Task: estimate the LAK result for PbSnSSe (P4/mmm) (remark: doubtful: the gap is so narrow that the bands may be crossed or inverted).
Answer: calculated band-gap energy 0.14 eV

Task: estimate the r2SCAN result for a 2D sheet of cadmium chloride (CdCl2) (bilayer, parallel stacking, Cl over Cl).
Answer: calculated band-gap energy 4.50 eV

Q: What does optB88-vdW give for scandium yttrium gallium nitride (ScY2GaN4) (R-3m)?
A: The direction-averaged hole mass mh (harmonic mean) is 0.588 mₑ.

Q: What does PBEsol give for ordered TiSe0.5S0.5 (P21/c) (2:2 superlattice)?
A: The V/N is 15.7 A^3/atom.

Q: What does SCAN give for Ta (Im-3m)?
A: The density of states within about 0.4 eV of the Fermi energy is 1.243 states/eV per atom, the unscreened plasma energy averaged over polarisation directions is 9.393 eV and the direction-averaged ρλ is 4.049 10⁻¹⁶ Ω m².
When it is measured, the plasma energy is 7.2 eV (295 K, Drude fit).

Q: What does PBEsol give for barium zirconium titanium oxide (Ba2ZrTiO6) (P4/mmm) (1:1 superlattice) (remark: doubtful)?
A: The electron band mass is 0.67 mₑ.

Q: What does rev-vdW-DF2 give for a 2D sheet of GeBi2Te4?
A: The enthalpy of formation is -0.14 eV/atom.

Task: estimate the r²SCAN+rVV10 result for vanadium selenide (VSe2) (P-3m1) (remark: not the ground state; doubtful: it includes the strain energy of another functional's geometry).
Answer: enthalpy of formation -0.81 eV/atom

Q: What does PBE give for TaAsP (P4/mmm) (1:1 superlattice)?
A: The V/N is 15.7 A^3/atom.

Q: What does MS2 give for zirconium tantalum germanide (ZrTaGe2) (Pmmm)?
A: The density of states within about 0.4 eV of the Fermi energy is 0.489 states/eV per atom.

Task: estimate the r²SCAN+D3(BJ) result for a sheet of TiSe2 (two layers, parallel, Se over a deeper Se).
Answer: length of lattice vector a 3.537 Å, average nearest-neighbor distance 2.548 Å, z_max − z_min of the atomic positions 9.133 Å and center-to-center interlayer distance 6.080 Å

Q: What does SCAN give for a 2D sheet of GeC (180°-twisted bilayer, C-on-Ge stacking)?
A: The ionization energy is 5.08 eV.